Simulation summary

gray As [R-3m, no. 166], -1% uniaxial strain along [11-20] / r2SCAN+D3(BJ) / V/N: 21.6 A^3/atom [experiment: unstrained As (R-3m): volume 21.52 Å³/atom (299 K, diffraction)]
CsRbCa2As2 [P4mm] / hybrid DFT (HSE06) / V/N: 36.4 A^3/atom
MgHgZn2Se4 [P-4m2, no. 115], -4.5% biaxial strain in the (001) plane / r2SCAN50 (remark: doubtful: differences from other cells or methods may come from unequal k-meshes, smearings or other settings) / calculated electronic band gap: 4.03 eV
Nb2MoAu2 [I4/mmm, no. 139] / optB88-vdW (remark: doubtful: it includes the strain energy of another functional's geometry) / formation energy: -0.15 eV per atom